[PBE+D3] indium monotelluride (space group No. 160) (remark: doubtful: it includes the strain energy of another functional's geometry): ΔEf = -0.3 eV atom⁻¹ [expt.: InTe (I4/mcm): formation enthalpy = -17.2 kcal/mol (298 K)]
[SevenNet-0 (machine-learned potential)] HgZn5Te6 (space group Cm): volume per atom = 31 Å^3/atom
[r2SCAN meta-GGA] InNa3O2 (space group No. 47), V_{O}^0 (next to 2 In and 4 Na), 24 atoms per supercell, pure elements as reference: formation energy = 1.5 eV
[DFT-LDA] orthorhombic MgGeN2 (space group Pna21), (100) surface, 8.2 Å film: E_surf = 1.9 J m-2
[PW91] YNi, thin (001)-oriented layer, about 11 Å thick, with silicon in place of the outermost nickel: calculated VBM–CBM gap = 0.0 eV
[DFT (PBEsol)] rock-salt calcium selenide, (001)-oriented surface, film thickness 14.7 Å: E_surf = 0.4 J m-2
[DFT (PBEsol)] CoNiCu (space group Imm2), (100) surface, 4.9 Å film: E_surf = 2.5 J m-2
[PBE+D2] titanium disulfide (space group No. 164) (remark: doubtful): electronic DOS in a window of about ±0.2 eV centered on the Fermi energy = 0.177 states/eV per atom
[DFT (PBEsol)] MgCdZnTe3 (space group P63mc), (10-10) surface, 7.7 Å film: electron affinity (EA) = 3.7 eV
[r2SCAN meta-GGA] Sn3Ge3SeS2Te3 (space group No. 8), (010)-oriented surface, film thickness 18.6 Å: calculated VBM–CBM gap = 0.8 eV
[SevenNet-l3i5 (machine-learned potential)] MnFe2 (space group No. 164): K0 = 185 GPa
[PET-OMat-S (machine-learned potential)] KSbS2 (space group No. 15), V_{Sb}^0, 32 atoms per supercell, pure elements as reference: formation energy = 2.1 eV
[r2SCAN meta-GGA] Cd3S2Se (space group No. 44): volume per atom = 27 Å^3/atom
[r²SCAN+D3(BJ)-ATM] cubic barium zirconate: calculated VBM–CBM gap = 3.7 eV [expt.: band gap = 5.0 eV (perovskite, powder, optical spectroscopy)]
[DFT (PBEsol)] Ni3Al4 (space group No. 12): unit-cell parameter a = 11.28 angstrom, b = 3.841 angstrom, unit-cell parameter c = 4.759 angstrom, ρ_calc = 4.806 g cm⁻³, mean nearest-neighbour distance = 2.394 angstrom, lattice angle β of the conventional cell = 107.8 deg
[r2SCAN meta-GGA] ordered Sn0.1Si0.4Ge0.5 (space group No. 8): calculated VBM–CBM gap = 0.6 eV
[DFT (PBE)] ordered NiSe0.5S0.5 (space group No. 187), (11-20)-oriented surface, film thickness 3.6 Å: WF = 4.8 eV
[HSE06@PBE] ordered Ga0.2Al0.8Sb (space group No. 44): calculated VBM–CBM gap = 1.5 eV [expt.: Ga0.2Al0.8Sb (alloy, F-43m): band gap = 1.49 eV (300 K, cast ingot, p-type 8.6e17 to 2.8e18 cm-3, optical)]
[r2SCAN meta-GGA] ordered TiTe0.25S0.75 (space group No. 187), W_{Ti} (3-fold site), 6.25% W doping: unit-cell parameter a = 3.364 angstrom, unit-cell parameter c = 13.29 angstrom, average distance from the dopant site to its 3 nearest neighbors = 2.467 angstrom, ΔV_atom/V_atom = -0.403 %
[DFT (PBEsol)] Cd3ZnS4 (space group P3m1), neutral Cd-on-Zn antisite, 32-atom cell: average outward relaxation of the first-neighbor shell around the defect = 0.139 angstrom, maximum host-atom displacement = 0.156 angstrom
[DFT (PBE)] Cs2NiF6 (space group Fm-3m): calculated VBM–CBM gap = 1.7 eV
[DFT (PBE)] InPb3Al8 (space group No. 164): ΔEf = 0.2 eV atom⁻¹
[rev-vdW-DF2] CdPSe3 (space group No. 148), free-standing 2D crystal, 2 ML: electron affinity (EA) = 4.7 eV
[DFT (PBEsol)] LiMg2 (space group P-3m1): unit-cell parameter a = 3.158 angstrom, unit-cell parameter c = 15.06 angstrom
[r2SCAN meta-GGA] PdNiSi2 (space group No. 11), (001)-oriented surface, film thickness 17.8 Å: electronic DOS in a window of about ±0.2 eV centered on the Fermi energy = 0.360 states/eV per atom
[DFT (PBEsol)] Ti2CSn MAX phase, In_{Sn}, at a (0001) biaxial strain of +1.6% (ordered structure's axes), site fraction 1/8: unit-cell parameter a = 3.190 angstrom, unit-cell parameter c = 13.55 angstrom, average distance from the dopant site to its 12 nearest neighbors = 3.073 angstrom, ΔV_atom/V_atom = 0.282 %
[r2SCAN meta-GGA] CoPtNi2Si4 (space group No. 6), Ga_{Si} (site 2 of 4), 6.25% Ga doping: electronic DOS in a window of about ±0.4 eV centered on the Fermi energy = 0.276 states/eV per atom
[DFT-LDA] ordered MoSe0.5Te1.5 (space group No. 156), Bi_{Te} (site 2 of 3), 16.7% Bi doping (remark: doubtful): net spin magnetic moment per cell = 0.120 μ_B, largest single-site spin moment (m_max) = 0.093 μ_B
[HSE06@PBE] In3P2As (space group No. 156), (11-20)-oriented surface, film thickness 6.2 Å: calculated direct gap Eg,dir = 1.418 eV
[HSE03] NaMgAs (space group No. 129), (001)-oriented surface, film thickness 7.2 Å: calculated direct gap Eg,dir = 1.491 eV
[r2SCAN meta-GGA] Pd11AuAl18 (space group No. 157): unit-cell parameter a = 7.303 angstrom, unit-cell parameter c = 10.39 angstrom
[HSE06@PBE] rock-salt lead telluride, (001)-oriented surface, film thickness 9.6 Å: calculated direct gap Eg,dir = 1.120 eV [expt.: bulk PbTe (rocksalt, Fm-3m): smallest direct gap = 0.32 eV (300 K, direct)]